At the HSE06 level, wurtzite GaN shows a calculated lowest direct bandgap of 3.25 eV. In the lab, it shows a band gap of 3.4 eV (wurtzite, optical).
According to HSE06, α-TeO2 (P41212) has a calculated lowest direct bandgap of 4.21 eV, a calculated fundamental gap including spin–orbit effects of 4.06 eV, a crystal density of 5.75 g/cm³ and an energy above the convex hull of competing phases of 17 meV per atom. Experimentally, TeO2 (P41212) has a smallest direct gap of 3.79 eV (alpha-TeO2 (paratellurite), powder, diffuse reflectance spectroscopy), an optical gap of 3.5 eV and a density of 5.9 g/cm³ (paratellurite, single crystal, 293 K).
According to HSE06, ZnSnSb2 (I-42d) has a calculated lowest direct bandgap of 0.58 eV and a calculated fundamental gap including spin–orbit effects of 0.33 eV. Measurements on it find a band gap of 0.4 eV.
At the HSE06+D3 level, Zn2AlO2N (Cmc21) shows a calculated lowest direct bandgap of 3.38 eV, a crystal density of 5.09 g/cm³ and an energy above the convex hull of competing phases of 45 meV per atom.
According to HSE06, Na2Sn2Se3 (P21/c) has a calculated lowest direct bandgap of 1.86 eV and a calculated fundamental gap including spin–orbit effects of 1.51 eV.
According to HSE06, Ba3Zr2O7 (I4/mmm) has a calculated lowest direct bandgap of 4.85 eV and a calculated fundamental gap including spin–orbit effects of 4.68 eV.
According to r²SCAN+rVV10, CuAu-I-type Ga2SbAs has a calculated lowest direct bandgap of 0.30 eV. As measured, GaAs0.5Sb0.5 (alloy, F-43m) has a band gap of 0.81 eV.
According to HSE06, CaHoGaO4 (Pnma) (remark: 4f levels left out) has a calculated lowest direct bandgap of 5.31 eV.
At the HSE06 level, Na2BaSi2O6 (P21) shows a calculated lowest direct bandgap of 6.07 eV and a calculated fundamental gap including spin–orbit effects of 6.07 eV.
According to HSE06, LaV3O9 (P21/m) has a calculated lowest direct bandgap of 4.38 eV, a crystal density of 4.16 g/cm³ and an energy above the convex hull of competing phases of 23 meV per atom.
According to HSE06, Li2BaSiTe4 (I-42m) has a calculated lowest direct bandgap of 1.41 eV, a crystal density of 4.53 g/cm³ and an energy above the convex hull of competing phases of -26 meV per atom.
At the HSE06 level, InAl2N3 (Cmc21) shows a calculated lowest direct bandgap of 3.51 eV and a calculated fundamental gap including spin–orbit effects of 3.50 eV.
According to HSE06, Ba3Ti2O7 (Fmm2) has a calculated lowest direct bandgap of 4.03 eV and a calculated fundamental gap including spin–orbit effects of 3.87 eV.
At the HSE06 level, SmBi2O4Br (P4/mmm) (remark: 4f levels left out) shows a calculated lowest direct bandgap of 2.82 eV.
According to HSE06, Mg2SnF6 (C2/c) has a calculated lowest direct bandgap of 4.52 eV, a crystal density of 4.16 g/cm³ and an energy above the convex hull of competing phases of 32 meV per atom.
According to HSE06, Hf2ON2 (P1) has a calculated lowest direct bandgap of 3.27 eV and a calculated fundamental gap including spin–orbit effects of 3.07 eV.